DFT results

Q: What does DFT (PBEsol) give for SrCa2NP [P4/mmm]?
A: The E_f is -1.02 eV atom⁻¹.

Q: What does DFT-LDA give for Ni2CoCuSn4 [P-3m1, trigonal] (with the lattice vectors of Ni2AuCuSn4)?
A: The calculated energy band gap is 0.00 eV.

Q: What does r2SCAN+rVV10 give for Pb2Ge3Se5 [R-3m, rhombohedral]?
A: The cell volume per atom is 24.6 A^3/atom.

Task: estimate the PBEsol+SOC result for inverse Heusler Mn2CoAl [F-43m] (remark: doubtful).
Answer: magnetization M 0.50 μ_B/atom
In experiments on it, the saturation moment per atom is 0.5 μB (polycrystal, 5 K, SQUID magnetometry).